First-principles data

formula  symmetry  case  functional  remark  result  experiment
InGaSe2  P3m1  -  DFT-LDA  -  calculated band gap 0.25 eV  -
BiSbSe<sub>2</sub>Te  R3m, #160  2D slab, thickness 1 layer  r2SCAN+rVV10  doubtful: it includes the strain energy of another functional's geometry  formation energy -0.21 eV/atom  -
VNbO4  Pmn21  -  SevenNet-l3i5 (machine-learned potential)  -  bulk modulus 162 GPa  -
magnesium oxide (MgO)  -  (110) thin film, thickness ≈ 10 Å  HSE06 hybrid DFT  -  calculated band gap 3.43 eV  -
CsRbZrF<sub>6</sub>  P3m1, #156  -  PW91  -  volume 18.7 Å³/atom  -
SnSi<sub>7</sub>C<sub>8</sub>  F-43m, #216  As-for-C substitution (next to 4 Si), doped with 3.12% arsenic  r2SCAN meta-GGA  -  lattice constant a 8.956 Å; mean distance from the doped site to its 4 nearest neighbours 2.251 Å; change in volume per atom 2.153 %  -
GaAl3Sb4  Amm2  -  PET-OMat-S (machine-learned potential)  -  formation energy -0.14 eV/atom  -
Si2CGe  R3m  P substituting for Ge, 1 in 7  DFT (PBE)  -  lattice constant a 3.442 Å; lattice constant c 17.76 Å; mean distance from the doped site to its 4 nearest neighbours 2.254 Å; change in volume per atom -0.539 %  -
Ti<sub>3</sub>CrN<sub>4</sub>  Pm-3m, #221  Bi-for-Cr substitution, site fraction 1/4  DFT (PBEsol)  -  density of states within about 0.4 eV of the Fermi level 0.371 states/eV per atom; spin polarisation near the Fermi level -1.26 %; net spin moment of the cell 6.36 μB; largest spin moment on one atom 2.150 μB  -
AlB<sub>3</sub>P<sub>4</sub>  C2/m, #12  2D slab, 2L  rVV10  -  electron affinity 4.98 eV  -
Cu3NbSeS3  R3m  -  HSE06 hybrid DFT  -  calculated band gap 2.52 eV  -
HfTiO4  P2/c  (001) surface, 10.2 Å film  RPBE  -  ionization energy 5.91 eV  -
Na<sub>2</sub>Li<sub>2</sub>Se<sub>3</sub>S  P3m1, #156  -  PET-OMat-S (machine-learned potential)  doubtful: the cell and its end members may not have kept one structure  energy of mixing from NaLiS2 and NaLiSe2 in the P3m1 structure 17.47 meV/atom  -
GeSiO<sub>4</sub>  Cmmm, #65  (010) facet, 6.1 Å thick  optB88-vdW  -  electron affinity 5.77 eV  -
YPtSb  F-43m  (110) surface, 9.2 Å film  r2SCAN meta-GGA  -  surface energy 1.23 J/m2  -
SnPb<sub>3</sub>Se<sub>4</sub>  Pm-3m, #221  -  DFT (PBEsol)  -  density 7.846 g/cm³; mean distance to the nearest neighbour 3.034 Å; lattice constant a 6.069 Å; mean distance from Pb to its 6 nearest neighbours 3.034 Å; mean distance from Sn to its 6 nearest neighbours 3.034 Å  -
NbVO<sub>5</sub>  Pmn2<sub>1</sub>, #31  (100) facet, 3.7 Å thick  DFT (PBE)  -  mean distance to the nearest neighbour 1.742 Å; distance between the film's outermost nuclei 2.615 Å; shortest distance between two atoms 1.611 Å  -
TaNbO5  P21/m  P substituting for O (next to 1 Nb and 1 Ta), 1 in 20  DFT (PBE)  -  net spin moment of the cell 1 μB; largest spin moment on one atom 0.402 μB  -
Ga<sub>6</sub>As<sub>2</sub>PSb<sub>3</sub>  P31m, #157  -  PET-OMat-S (machine-learned potential)  -  shear modulus (Hill average) 30.79 GPa; Young's modulus (Hill average) 76.93 GPa; highest zone-centre vibration of the computed cell 321.5 cm⁻¹; energy of mixing from Ga2AsSb and Ga2PSb in the P3m1 structure -1.807 meV/atom; Poisson's ratio (Hill average) 0.249; Vickers hardness (empirical estimate) 4.649 GPa  -
SnGe<sub>7</sub>Si<sub>4</sub>  P3m1, #156  Al-for-Si substitution (next to 1 Si and 3 Sn), site fraction 1/12  r2SCAN meta-GGA  -  lattice constant a 3.979 Å; lattice constant c 19.97 Å; mean distance from the doped site to its 4 nearest neighbours 2.536 Å; change in volume per atom 0.354 %  -
Mg<sub>4</sub>GaBi  R-3m, #166  Al-for-Mg substitution (10-fold site), site fraction 1/16  DFT (PBE)  doubtful: the cell isn't fully relaxed  density of states within about 0.4 eV of the Fermi level 0.218 states/eV per atom  -
In<sub>3</sub>AlN<sub>4</sub>  Pm, #6  C-for-N substitution (next to 1 Al and 3 In), site fraction 1/16  DFT-LDA  -  net spin moment of the cell 0.991 μB; largest spin moment on one atom 0.438 μB  -
TaMo<sub>3</sub>S<sub>8</sub>  Imm2, #44  Sb-for-S substitution (site 1 of 4), doped with 6.25% antimony  vdW-DF2  doubtful  density of states within about 0.4 eV of the Fermi level 0.416 states/eV per atom  -
barium zinc oxysulfide (BaZnOS)  Cmcm, #63  (100) facet, 3.9 Å thick  revTPSS  -  electron affinity 1.94 eV  -
Y<sub>2</sub>AgAuTi<sub>4</sub>O<sub>12</sub>  Pm, #6  -  HSE06 hybrid DFT  -  calculated band gap 2.75 eV  -
fluorite-type titanium hydride  -  (111) facet, 23.0 Å thick  DFT-LDA  -  density of states within about 0.2 eV of the Fermi level 0.667 states/eV per atom  -
Hf<sub>4</sub>ZrTiN<sub>4</sub>  Pm, #6  -  DFT (PBEsol)  -  density of states within about 0.4 eV of the Fermi level 0.453 states/eV per atom; energy of mixing from Hf2ZrN2 and Hf2TiN2 in the P2/m structure 12.45 meV/atom  -
HfSiC<sub>2</sub>  P3m1, #156  (11-20) facet, 6.7 Å thick  PW91  doubtful: it includes the strain energy of another functional's geometry  surface energy 1.40 J/m2  -
MoP  P-6m2  (11-20) surface, 6.4 Å film  WC  -  calculated band gap 0.00 eV  bulk MoP (P-6m2): band gap = 0 eV (a metal, no gap)
manganese disulfide (MnS<sub>2</sub>)  Pa-3, #205  -  DFT (PBEsol)  -  density of states within about 0.4 eV of the Fermi level 0.636 states/eV per atom; spin polarisation near the Fermi level -94.63 %; largest spin moment on one atom 1.097 μB  MnS2 (pyrite, Pa-3): ordered moment = 5 μB (for Mn)
Al<sub>3</sub>PAs<sub>2</sub>  P3m1, #156  neutral P on the Al site (next to 3 As and 1 P), 24-atom supercell under +1.2% (0001) biaxial strain ({111} of the parent cubic lattice)  DFT (PBEsol)  -  calculated gap between filled and empty levels 0.000 eV  -
LiCuO  I4/mmm, #139  -  MACE-MPA-0 (machine-learned potential)  -  volume 11.9 Å³/atom  volume = 11.50 Å³/atom (diffraction)